Simulation summary

Task: estimate the PBEsol result for Sr3Nb2S7 (space group No. 12).
Answer: mean atomic volume 23 Å³/atom

Task: estimate the PBE+D3 result for AlB2N3 (space group No. 38).
Answer: computed minimum direct energy gap 2.654 eV

Q: What does PBEsol give for YAlN2 (space group No. 156) (-2.4% (0001) biaxial strain, out-of-plane dimension fixed)?
A: The computed minimum direct energy gap is 2.474 eV.

Q: What does rVV10 give for WTaSe4 (space group No. 164)?
A: The ρ_calc is 8.498 g/cc, the mean NN distance is 2.603 Å, the lattice parameter a is 3.426 Å, the unit-cell parameter c is 26.18 Å and the mean distance d_avg of the 3 nearest atoms from the Se site is 2.603 Å.
Experimentally, W0.50Ta0.50Se2 (alloy, CdCl2 type, R-3m) has a density of 8.999 g/cm³ (powder, X-ray density).

Task: estimate the PBEsol result for RuVO4 (space group No. 14).
Answer: minimum first-shell distance around Ru 1.969 Å and maximum first-shell bond length around ruthenium 1.999 Å

Q: What does PBE+D3(BJ) give for Janus SnSSe (space group P3m1) (remark: doubtful)?
A: The static dielectric constant ε0 is 18.

Task: estimate the PBE result for Zr2TiC3 (space group No. 71) (fixed Nb2TiC3 cell).
Answer: computed band gap Eg 0.0 eV

Q: What does rev-vdW-DF2 give for SbFeO2S (space group No. 25)?
A: The electronic DOS in a window of about ±0.2 eV centered on the Fermi energy is 0.410 states/eV per atom, the spin polarisation near the Fermi level is -7.47 % and the highest spin magnetic moment among all atomic sites is 2.510 μB.

Q: What does PBE0 give for CdTiSi2O7 (space group No. 5)?
A: The computed minimum direct energy gap is 5.292 eV.

Task: estimate the r²SCAN+D3(BJ) result for AlBNAs (space group No. 187).
Answer: mean atomic volume 17 Å³/atom

Task: estimate the PBEsol result for CsBiRe2O8 (space group No. 164) (-3% biaxial strain parallel to (0001)).
Answer: electronic DOS in a window of about ±0.4 eV centered on the Fermi energy 0.424 states/eV per atom, ΔE vs. the undeformed cell 6.214 meV/atom and average of the two in-plane principal stresses (tension taken as positive) -1.477 GPa

Q: What does MACE-MPA-0 (machine-learned potential) give for Sr3Ru2SnO9 (space group No. 65)?
A: The lowest zone-center optical phonon frequency (negative if imaginary) is -97.36 cm^-1.

Q: What does PBEsol give for cubic gallium nitride?
A: The computed minimum direct energy gap is 1.500 eV.
In the lab, it shows a band gap of 3.3 eV (zincblende, low temperature).

Q: What does r2SCAN give for BiPd (space group R-3m) (remark: doubtful: it includes the strain energy of another functional's geometry)?
A: The E_form is -0.1 eV/atom.

Task: estimate the r²SCAN+rVV10 result for RhPt2 (space group No. 164) (remark: doubtful: it includes the strain energy of another functional's geometry).
Answer: E_form 0.0 eV/atom

Task: estimate the GFN1-xTB (tight binding) result for BAs (space group P-6m2) (remark: without LO-TO splitting).
Answer: maximum zone-center phonon frequency (no LO-TO splitting) 866 cm^-1
In the lab, BAs (zinc blende, F-43m) shows a highest zone-centre phonon of 698 cm⁻¹ (single crystal, 294 K, Raman spectroscopy).